According to PBE, ScBC3 [Pbam, No. 55] has an atomic volume of 8.9 Å3/atom.

At the r²SCAN+rVV10 level, HfCuNaSe3 [Cmcm, No. 63] shows an atomic volume of 21.3 Å3/atom. As measured, HfCuNaSe3 (Pnma) has a volume of 22.00 Å³/atom (diffraction).

According to r2SCAN, Pt2Y3Si [Pnma, No. 62] has an atomic volume of 22.3 Å3/atom.

At the r2SCAN level, Rh12Fe3Ce [I4/mmm, No. 139] shows an atomic volume of 14.2 Å3/atom.

According to r2SCAN, Eu2Ge2O7 [C2/m, No. 12] has an atomic volume of 14.7 Å3/atom.

At the rev-vdW-DF2 level, (SO2)(Cl2) [P2/c] shows an atomic volume of 22.0 Å3/atom.

At the r2SCAN level, MgTa2O6 [Cmmm] shows an atomic volume of 11.5 Å3/atom. Measurements on MgTa2O6 (P42/mnm) find a volume of 11.38 Å³/atom (diffraction).

At the r²SCAN+U level, Mn3F8 [C2] shows an atomic volume of 14.5 Å3/atom.

At the r²SCAN+U level, Ni2K5F12 [R-3m, No. 166] shows an atomic volume of 15.7 Å3/atom.

According to r2SCAN, In2Pt4OsHf3 [P4/mmm, No. 123] has an atomic volume of 18.1 Å3/atom.

According to r2SCAN, Cu5La4Sb8 [P4mm, No. 99] has an atomic volume of 24.2 Å3/atom.

At the r²SCAN+rVV10 level, NaMnF4 [P21/c] shows an atomic volume of 12.6 Å3/atom. As measured, it has a volume of 12.81 Å³/atom (diffraction).

According to r2SCAN, KGa(CO3)2 [R-3] has an atomic volume of 11.9 Å3/atom.

At the r2SCAN level, La2C3N6 [C2/m, No. 12] shows an atomic volume of 15.0 Å3/atom.

At the r2SCAN level, MnCa2Ge2 [Cmcm, No. 63] shows an atomic volume of 22.7 Å3/atom.

At the r2SCAN level, Na2PtAs2 [P21/c] shows an atomic volume of 20.0 Å3/atom.